Calculated properties

Task: estimate the r2SCAN result for the (001) surface of rock-salt ScN (space group Fm-3m) (6.8 Å film) (remark: doubtful: it includes the strain energy of another functional's geometry).
Answer: surface formation energy 1.40 J/m^2

Q: What does PBE+D3(BJ) give for a neutral niobium-on-tungsten antisite (site 3 of 3) in NbW$_{3}$S$_{8}$ (space group Pmm2) (24-atom cell, from the pure elements)?
A: The ΔE$_{f}$ is -0.63 eV.

Task: estimate the HSE06 result for the (11-20) surface of PbSnSe2 (space group R-3m) (8.7 Å film).
Answer: computed smallest direct gap 1.478 eV

Q: What does r2SCAN give for Sn$_{2}$SiC (11-20) (space group R3m) (7.7 Å film)?
A: The computed E$_{g}$ is 0.00 eV.

Task: estimate the SevenNet-0 (machine-learned potential) result for cubic K2SiF6 (space group Fm-3m).
Answer: average volume per atom 15.7 Å³/atom
As measured, K2SiF6 (Fm-3m) has a volume of 14.99 Å³/atom (diffraction).

Q: What does r2SCAN+D3(BJ) give for a free-standing 2D crystal of 2H-tantalum(IV) sulfide (1 layer)?
A: The average nearest-neighbor distance is 2.469 Å, the thickness between the outermost atoms is 3.103 Å and the lattice parameter a is 3.326 Å.

Q: What does PBE+D3(BJ) give for Li$_{4}$TeSeO$_{8}$ (space group Amm2)?
A: The hole effective mass (harmonic mean over directions) is 2.437 mₑ.

Task: estimate the PBEsol result for PdNi (11-20) (space group R-3m) (6.6 Å film).
Answer: surface formation energy 2.06 J/m^2

Task: estimate the LDA result for In$_{2}$ScGa$_{3}$N$_{6}$ (space group Cm).
Answer: hole effective mass (harmonic mean over directions) 0.425 mₑ

Q: What does PBE+D3 give for epsilon-Ag$_{3}$Sn (remark: doubtful: it includes the strain energy of another functional's geometry)?
A: The E$_{f}$ is -0.03 eV atom⁻¹.
When Ag3Sn (Pmmn) is measured, the formation enthalpy is -18.76 kJ/mol (298.15 K, solid-state EMF at 327-427 K).

Task: estimate the PBE result for CoCuGe$_{2}$ (100) (space group Pmn2$_{1}$) (3.5 Å film).
Answer: surface formation energy 1.12 J/m^2

Q: What does PBE give for a neutral cadmium-on-tin antisite in CdZnSnO$_{4}$ (space group Imma) (28-atom cell, from the pure elements) (remark: doubtful: it includes the strain energy of another functional's geometry)?
A: The ΔE$_{f}$ is 4.24 eV.

Q: What does PBEsol+D3 give for SiSeS (space group I212121) (remark: doubtful: it relaxed to a cell whose proportions differ from the given one's by over 8%)?
A: The average volume per atom is 22.7 Å³/atom.

Q: What does SCAN give for wurtzite cadmium(II) telluride (11-20) (space group P6$_{3}$mc) (6.9 Å film)?
A: The IP is 5.65 eV.
In experiments on CdTe (F-43m), the ionisation energy is 5.78 eV.

Task: estimate the PBEsol result for CeZnSbO (100) (space group P4/nmm) (8.2 Å film).
Answer: average nearest-neighbor distance 2.417 Å, film thickness t from the outermost nuclear positions 6.702 Å and shortest nearest-neighbor distance 2.166 Å

Task: estimate the PBE result for Pb$_{2}$ZrSnO$_{6}$ (space group P4mm).
Answer: average volume per atom 14.6 Å³/atom

Task: estimate the HSE06 result for LiAgO (space group I4/mmm).
Answer: computed E$_{g}$ 2.34 eV

Task: estimate the PBE result for a neutral interstitial hydrogen atom in Zn$_{4}$S$_{3}$O (space group P-43m) (32-atom cell).
Answer: maximum host-atom displacement 0.945 Å

Task: estimate the SevenNet-0 (machine-learned potential) result for La2LuAlO6 (space group C2/m).
Answer: E$_{f}$ -3.43 eV atom⁻¹

Task: estimate the PBE+D3(BJ) result for a neutral missing tellurium atom (site 3 of 6) in ordered Hg$_{0.5}$Zn$_{0.5}$Te (space group P3m1) (36-atom cell, from the pure elements) (remark: doubtful: it includes the strain energy of another functional's geometry).
Answer: ΔE$_{f}$ 1.86 eV

Q: What does PBEsol give for the (0001) surface of α-quartz SiO2 (space group P3221) (7.3 Å film)?
A: The EA is 4.91 eV.
Experiment gives SiO2 (phase not stated) an electron affinity of 0.9 eV.

Q: What does PBE give for a neutral copper-on-sulfur antisite (next to 1 Al and 3 Cr) in CuAlCr$_{4}$S$_{8}$ (space group I-4m2) (28-atom cell, from the pure elements)?
A: The ΔE$_{f}$ is 3.70 eV.

Q: What does LDA give for an antimony dopant on a tin site (next to 2 Si and 2 Sn) in ordered Si$_{0.5}$Ge$_{0.125}$Sn$_{0.375}$ (space group P2) (1 in 12) (remark: doubtful: it includes the strain energy of another functional's geometry)?
A: The ΔE$_{sub}$ is 0.38 eV.

Q: What does PET-MAD-S 1.6 (machine-learned potential) give for CaMgS$_{2}$ (11-20) (space group R-3m) (7.7 Å film)?
A: The surface formation energy is 0.93 J/m^2.